DFT results

Formula & Space group & System & Theory & Result & experiment \\
\hline
Ti3VC3N & I4132 & - & DFT (PBEsol) & G 213 GPa; Young's modulus E 513 GPa & - \\
Cd2Ti2B3 & R-3m, #166 & - & r2SCAN+rVV10 & G 103 GPa; Young's modulus E 249 GPa & - \\
Ca2AlO3Cl & P4/nmm & - & r2SCAN+rVV10 & formation energy per atom -3.3 eV per atom & - \\
Pt & P6_3/mmc, #194 & - & DFT-LDA & V/N 15 Å3/atom & Pt (Fm-3m): volume = 15.09 Å³/atom (diffraction) \\
Si3P4 & I-42m, #121 & - & HSE06 hybrid DFT & calculated band gap 1.1 eV & - \\
Al2AgNaO4 & Pc, #7 & - & r2SCAN+rVV10 & self-trapping energy of the hole polaron 0.64 eV; hole polaron level above the VBM 1.68 eV & - \\
V2S3 & P21/m & (10-1) surface & r2SCAN meta-GGA & H2 adsorption energy ΔE_ads in the molecular state from r2SCAN -0.10 eV & - \\
Sr4GeO6 & R-3c & - & r2SCAN meta-GGA & bulk modulus B 103 GPa & - \\
BeAl2SiN4 & I-42m & interstitial Cu & r2SCAN, against HSE06's band edges & deepest defect energy level (above the VBM or below the CBM, whichever is closer) 1.32 eV & - \\
ZnNiP2S6 & P21/c & - & r2SCAN+rVV10 & formation energy per atom -0.4 eV per atom & - \\
Hf3In4O12 & P-1, #2 & - & r2SCAN meta-GGA & V/N 12 Å3/atom & - \\
Zn8Mg3SiTe12(0 1 0) surface & P1, #1 & - & r2SCAN meta-GGA & surface energy σ 0.2 J m⁻² & - \\